{"compound": "Cs2RbKH4", "space_group": "Cmmm", "method": "AM05", "volume [Å³/atom]": 29}
{"compound": "Ba3La", "space_group": "Cmmm", "method": "GGA-PBEsol", "volume [Å³/atom]": 50}
{"compound": "wurtzite BeO", "system": "pressurized to 2 GPa", "method": "r²SCAN", "volume [Å³/atom]": 7, "observed": "BeO (P63mc) at ambient pressure: volume 6.90 Å³/atom (diffraction)"}
{"compound": "tetragonal LaZnPO", "space_group": "No. 129", "method": "PET-OMAD-S (machine-learned potential)", "volume [Å³/atom]": 18}